Calculated properties

Compound  Symmetry  Method  Remark  Calculated E_g [eV]  experimental value
Bi3AsS3  P21/m  DFT-HSE06  -  0.69  -
NSbSe2Th  P4/nmm  DFT-HSE06  -  0.14  -
Rb2InCrI6 (rubidium indium chromium iodide)  I4/m  DFT-HSE06  -  0.27  -
CuMnInSe3 (copper manganese indium selenide)  Cm  DFT-HSE06  -  1.32  -
Cl2Cu3H6MgO6  P-3m1  DFT-HSE06  -  3.81  -
As2Mg2O8Ra  R-3  DFT-HSE06  -  5.68  -
Ag2Mg3(AsO4)3  C2/c  DFT-HSE06  -  2.12  -
Ra2ZnMoO6 (radium zinc molybdenum oxide)  Fm-3m  DFT-HSE06  -  3.57  -
OP3S3Sc8  R-3m  DFT-r2SCAN  -  0.00  -
RbTiCl4 (rubidium titanium chloride)  C2/c  DFT-HSE06  -  2.69  -
La4SSbSe2  Imma  DFT-HSE06  -  0.00  -
Cl6IOs  C2/m  DFT-HSE06  -  1.04  -
Rb3PrAc2Se6 (rubidium praseodymium actinium selenide)  C2/m  DFT-HSE06  4f levels left out  3.05  -
RbGaH2  Pnma  DFT-HSE06  -  2.11  -
Ag2MgHgCl6 (silver magnesium mercury chloride)  R3  DFT-HSE06  -  2.69  -
KNaTiBr6 (potassium sodium titanium bromide)  P312  r2SCAN+rVV10  -  1.95  -
NaLiB2N2H10  P-1  DFT-HSE06  -  5.56  -
Rb3LaSm2S6 (rubidium lanthanum samarium sulfide)  C2/m  DFT-HSE06  4f levels left out  3.26  -
C19H16ClRh  C2  r2SCAN+rVV10  -  2.12  -
RbNa2PmI6  R3  r2SCAN+rVV10  4f levels left out  3.76  -
Rh2AuGa intermetallic  P4/mmm  DFT-HSE06  -  0.00  -
KTcF8 (potassium technetium fluoride)  P4/nmm  DFT-HSE06  -  2.54  -
CsPaPt2Sb2 (cesium protactinium platinum antimonide)  P-3m1  r2SCAN+rVV10  -  0.00  -
Ag2AsBiTe4  P2/m  DFT-HSE06  -  0.00  -
EuThAs2 (europium thorium arsenide)  R-3m  DFT-HSE06  -  0.00  -
C14H22  P21/c  DFT-HSE06  -  5.39  -
K3Na3MnBr8 (potassium sodium manganese bromide)  R-3m  r2SCAN+U+rVV10  -  4.16  -
Sc3RhPd2Sn3 intermetallic  P-62m  DFT-r2SCAN  -  0.00  -
YbOsO3 (ytterbium osmium oxide)  Cmcm  DFT-HSE06  -  0.77  -
LaMg2Sn2 intermetallic  I4/mmm  DFT-r2SCAN  -  0.00  -
KTiI3 (potassium titanium iodide)  P1  DFT-HSE06  -  2.25  -
Rb2BaMo2O8 (rubidium barium molybdenum oxide)  R-3m  DFT-HSE06  -  6.03  optical gap = 4.4 eV (UV/Vis-NIR absorption edge)